Simulation summary

Ta4Mg3O12F2(10-11) surface in P3; r2SCAN; surface energy per unit area: 1.2 J m-2
ZrYN2 in R-3m; r2SCAN; bulk modulus B: 214 GPa
Mg3Be6Ga8Al2N16 in P-3m1; r2SCAN; bulk modulus B: 177 GPa
TcSb2 in Pnnm; PBEsol; bulk modulus B: 118 GPa
Ir2Te3Se3 in Pmn21, neutral Te vacancy; r2SCAN+rVV10; vacancy-induced change in total magnetic moment: 0.00 μB
Cu2BaGeS4 in P3_121; HSE06; theoretical lowest direct bandgap: 2.37 eV; theoretical SOC-corrected band gap: 2.36 eV [expt.: band gap 2.47 eV (powder), band gap 2.49 eV (UV-vis diffuse reflectance)]
Al2Rh3Ti(100) surface in C2/m, sites: 2; RPA, on RPBE's structures; CO adsorption energy E_ads calculated within the random-phase approximation (RPA): -1.32 eV
Sn6InBiTe8 in P4/mmm; r2SCAN; shear modulus: 28 GPa; elastic modulus: 69 GPa
In2NaRbF6 in Pc; derived from HSE06, and from the study of self-trapping (r2SCAN+rVV10, with the carrier's self-interaction removed), with any spin-orbit correction; theoretical band gap (including any spin-orbit correction) minus the self-trapped hole level depth: 1.37 eV
GaAlO3 in Pna21; HSE06; theoretical lowest direct bandgap: 5.29 eV; D_calc: 5.05 g/cm3; energy above the convex hull of competing phases: 22 meV/atom [expt.: GaAlO3 (alloy, R-3c): band gap 6.45 eV (film, XPS energy-loss onset)]
SrV4O10 in P-1; r2SCAN+U; bulk modulus B: 100 GPa
Li4In6Se11 in C2, (421) surface; r2SCAN+rVV10; surface energy per unit area: 0.6 J m-2
yttrium oxide carbodiimide (Y2O2(CN2)) in P-3m1; r2SCAN+rVV10; net magnetic moment μ: 0.0 Bohr magnetons per atom
MnTa4Si3(101) surface in I4/mcm; r2SCAN; surface energy per unit area: 2.7 J m-2
pre-perovskite PbTiO3 in I4/m; r2SCAN; E_f: -2.5 eV per atom [expt.: PbTiO3 (distorted CaTiO3 type, P4mm): formation enthalpy -286.5 kcal/mol, or -2.485 eV/atom (298 K)]
thortveitite-type indium pyrosilicate(110) surface; r2SCAN; surface energy per unit area: 1.0 J m-2
Mn3Cd2O8 in C2/m; r2SCAN+U; E_f: -1.8 eV per atom
strontium pyrotantalate (Sr2Ta2O7) in Cmc2_1; r2SCAN+rVV10; shear modulus: 74 GPa; elastic modulus: 184 GPa
Tl13Sb5O2 in P-1; r2SCAN+rVV10; E_f: -0.3 eV per atom
Pr4Sr3O9 in P-3m1; HSE06 (remark: 4f levels left out); theoretical lowest direct bandgap: 5.21 eV
Au2Hf3B4(0001) surface in P-3m1, slab: large; r2SCAN; r2SCAN-calculated hydrogen adsorption energy ΔE_H: 0.13 eV
Ag32Pt(SO4)8Te7 in R3; r2SCANh; E_f: -0.7 eV per atom
InY2KSe4 in P2/m; r2SCAN+rVV10; D_calc: 4.75 g/cm3; energy above the convex hull of competing phases: 15 meV/atom; cohesive energy Ec: 4.66 eV per atom
zinc silicon diphosphide (ZnSiP2) in Pna2_1, (100) surface; r2SCAN; surface energy per unit area: 0.9 J m-2
W5Nb4 in Im-3m; r2SCAN; shear modulus: 88 GPa; elastic modulus: 236 GPa
W2O11P2 in Pnma; r2SCAN+rVV10; D_calc: 4.82 g/cm3; cohesive energy Ec: 5.97 eV per atom
La4Nd2O9 in P-3m1, (0001) surface, against: Si; r2SCAN (remark: about 0.4 eV less on a face of like energy; 4f levels left out); semilocal IP: 5.70 eV; electron affinity χ from a semilocal functional: 1.47 eV
sodium tetratitanate (Na2Ti4O9) in P-3c1; HSE06; theoretical lowest direct bandgap: 3.90 eV
CoWSi in Pnma; r2SCAN; D_calc: 12.13 g/cm3; energy above the convex hull of competing phases: 85 meV/atom; cohesive energy Ec: 6.09 eV per atom; DOS(EF): 0.47 per eV per atom
Cs2SiTe3 in C2/m, (201) surface; HSE06, as a correction to r2SCAN+rVV10 (remark: about 0.7 eV more on a face of like energy); HSE06 depth of the valence band maximum below the vacuum level: 3.88 eV; EA (HSE06, most stable surface): 2.03 eV
perovskite YGaO3 in Pnma; DD-r2SCANH with spin-orbit coupling; theoretical Eg: 7.1 eV
ZnS in P63mc; HSE06; theoretical lowest direct bandgap: 3.38 eV [expt.: ZnS (β, F-43m): band gap 3.54 eV (300 K)]